Calculated properties

PBE gives Li2MnCrS4 (Pc) a computed minimum vertical gap between the valence and conduction bands of 0.64 eV.

PBE predicts that Y₂SrO₄ (Cmcm) has a computed minimum vertical gap between the valence and conduction bands of 3.24 eV. In experiments on Y2SrO4 (Pnma), the band gap is 6.1 eV (vacuum-ultraviolet reflectance).

HSE06 gives RbReO4 (I41/a) a computed minimum vertical gap between the valence and conduction bands of 5.78 eV.

HSE06 predicts that Mn₃Tl₂Se₄ (Cm) has a computed minimum vertical gap between the valence and conduction bands of 2.10 eV.

HSE06 gives AlBi₂I₅ (C2/m) a computed minimum vertical gap between the valence and conduction bands of 1.63 eV.

r²SCANh predicts that Cu₂Li₄Se₃ (Immm) has a computed minimum vertical gap between the valence and conduction bands of 2.12 eV, a ρ_calc of 4.28 g/cc and a signed distance to the hull of all other phases (positive above) of 24 meV per atom.

HSE06 gives HgAg₂GeTe₄ (I4̄) a computed minimum vertical gap between the valence and conduction bands of 0.55 eV.

HSE06 gives TiO₂ (P2₁/c) a computed minimum vertical gap between the valence and conduction bands of 3.92 eV. In experiments on TiO2 (anatase, I41/amd), the smallest direct gap is 3.5 eV.